r²SCAN predicts that Nb3Sr4O10 in No. 139 has a calculated density of 5.61 g/cc, a formation energy with respect to competing phases of 11 meV/atom, an atomisation energy per atom of 6.30 eV atom⁻¹ and a DOS at the Fermi level of 0.24 per eV per atom. r²SCAN predicts that PtBa in No. 194 has a modulus of rigidity (G) of 19 GPa and a Young modulus of 51 GPa. r²SCAN gives Sn4Ga7Mg4BiN16 (100) in No. 82 an E_surf of 1.51 J/m2. r²SCAN gives Gd3N2S in P-3m1 (remark: the magnetic order is undecided) a magnetic moment per atom of 1.19 μB/atom. r²SCAN gives Sc3TlN2 (10-10) in No. 194 an E_surf of 1.33 J/m2. the study of adsorption in HSE06+D4 (starting from r²SCAN+rVV10's structures) predicts that CdAg2GeTe2Se2 (100) in No. 5 has a CO adsorption energy (HSE06+D4) of -0.20 eV. HSE predicts that Na5H13C4P2O16 in No. 15 has a computed E_g (direct) of 7.01 eV. In the lab, PbAu2Ca2 (P4/mbm) shows a volume of 24.72 Å³/atom (293 K, diffraction). r²SCAN predicts that PbAu2Ca2 in No. 127 has an atomic volume of 24.9 Å³/atom.